Simulation summary

When monoclinic YSe2 (C2/m, No. 12) is calculated with DFT-PBEsol, the lattice constant a is 9.299 Å, the lattice constant b is 4.408 Å, the lattice constant c is 7.531 Å, the density is 5.337 g/cm³, the mean distance to the nearest neighbour is 2.672 Å and the mean distance from Y to its 8 nearest neighbours is 3.068 Å. We ran r2SCAN+D3(BJ)-ATM on monoclinic BeZnS2 (Cm, No. 8) (remark: doubtful: it includes the strain energy of another functional's geometry) and found that its energy of formation is -1.13 eV per atom. We ran hybrid DFT (HSE06) on trigonal Sc3Pt2 (P-3m1, No. 164) and found that its calculated band gap is 0.00 eV. When tetragonal Ga2AlNAs2 (I-4m2, No. 119) is calculated with DFT (r2SCAN), the hole mass (harmonic mean over directions) is 0.152 m_e. We ran PET-OMat-S+D3(BJ) (machine-learned potential) on tetragonal Na2LiTaS4 (P-42m, No. 111) (ε = +2% along [100], all other strain components zero) and found that its lowest optical phonon at the zone centre (negative if imaginary) is 33.01 cm⁻¹. We ran DFT-PBEsol on orthorhombic SnCGeSi5 (Pmm2, No. 25) (+2.25% shear, axes [001] and [010]) and found that its lowest optical phonon at the zone centre (negative if imaginary) is 66.14 cm⁻¹. We ran PET-OMAD-S (machine-learned potential) on B2 WMo (Pm-3m, No. 221) and found that its volume is 15.5 Å³ per atom. We ran DFT (r2SCAN) on CaAl2C2 (P-3m1) and found that its elastic Debye temperature is 868.5 K. We ran DFT-PBEsol on BaHOAt (C2/m) and found that its bulk modulus is 19 GPa. We ran RPA@PBEsol on FeAuNi (I4mm) (remark: doubtful: it includes the strain energy of another functional's geometry) and found that its energy of formation is 0.05 eV per atom. When orthorhombic WTaGeSi3 (Amm2, No. 38) is calculated with TM, the calculated band gap is 0.00 eV. When monoclinic Hg6Se4TeS (Cm, No. 8) is calculated with DFT-PBEsol, the energy of formation is -0.17 eV per atom. When monoclinic Pb5Se4Te (C2/m, No. 12) (+1.5% uniaxial deformation along [001]) is calculated with DFT (r2SCAN), the volume is 30.6 Å³ per atom. When TiAgNiAl (F-43m) is calculated with BEEF-vdW, the density of states within about 0.2 eV of the Fermi level is 0.575 states/eV per atom, the mean Fermi velocity is 3.088 10⁵ m/s, the shear modulus (Hill average) is 35.23 GPa, the Young's modulus (Hill average) is 97.02 GPa, the elastic constant C11 is 148.7 GPa and the elastic constant C12 is 122.9 GPa. We ran DFT-PBEsol on monoclinic YPb2BiO6 (C2/m, No. 12) (remark: doubtful) and found that its hole mass (harmonic mean over directions) is 1.328 m_e. We ran DFT (r2SCAN) on RbKSe6 (C2/m) and found that its mean distance from the Se site to its first shell of neighbours is 2.241 Å. When cubic Mn2FeSi (F-43m, No. 216) is calculated with DFT-PBEsol (remark: not the ground state; doubtful; without LO-TO splitting), the top optical phonon is 365 cm⁻¹. We ran DFT-PBEsol on orthorhombic Ge2Sb2O (Cmc21, No. 36) (remark: without LO-TO splitting) and found that its top optical phonon is 573 cm⁻¹. We ran DFT (r2SCAN) on Li3ClI2 (Imm2) (-1.5% biaxial strain in the (001) plane) and found that its calculated smallest direct gap is 4.821 eV. We ran DFT-PBEsol on cubic La4O (Pm-3m, No. 221) (remark: without LO-TO splitting) and found that its top optical phonon is 285 cm⁻¹. When SnFe2I6 (C2/m) is calculated with BEEF-vdW, the largest spin moment on one atom is 3.386 μB. When rhombohedral NiPt3Au4 (R-3m, No. 166) is calculated with EAM (force field), the elastic constant C44 is 41.87 GPa, the highest zone-centre vibration of the computed cell is 173.2 cm⁻¹, the energy of mixing from PtAu and NiAu in the R-3m structure is -13.55 meV/atom, the Poisson's ratio (Hill average) is 0.404, the longitudinal speed of sound in a polycrystal is 3.719 km/s and the transverse speed of sound in a polycrystal is 1.495 km/s. We ran PET-OMat-S (machine-learned potential) on tetragonal ZrIr2Ga (I4/mmm, No. 139) and found that its volume is 16.1 Å³ per atom. We ran DFT (LDA) on monoclinic Ba4ClF7 (Pm, No. 6) and found that its mean electron mass is 0.48 electron masses. We ran hybrid DFT (HSE06) on LiSr2NTe (P4/mmm) and found that its calculated smallest direct gap is 0.980 eV. When trigonal BaLaSn2Ge2 (P-3m1, No. 164) is calculated with DFT-PBEsol, the lowest optical phonon at the zone centre (negative if imaginary) is 63.92 cm⁻¹. We ran vdW-DF-cx on tetragonal Cs2SrCaI2Br4 (I4/mmm, No. 139) and found that its volume is 40.8 Å³ per atom. When HfTiO4 (I41md) (+3.6% uniaxial strain along [001]) is calculated with DFT (r2SCAN), the volume is 11.6 Å³ per atom. Experimentally, Ag3Sb (Pmmn) has a volume of 19.03 Å³/atom (diffraction). When orthorhombic Ag3Sb (Pmmn, No. 59) is calculated with vdW-DF-cx, the volume is 19.2 Å³ per atom. We ran DFT-PBEsol on monoclinic Ag2BiAsO6 (C2, No. 5) (-1.2% uniaxial deformation along [100]) and found that its lowest optical phonon at the zone centre (negative if imaginary) is 67.55 cm⁻¹. We ran DFT (LDA) on trigonal Ti3VC2Ga2 (P3m1, No. 156) and found that its energy of formation is -0.78 eV per atom. We ran hybrid DFT (HSE06) on Ca2TaN3 (C2/c) and found that its calculated smallest direct gap is 2.835 eV.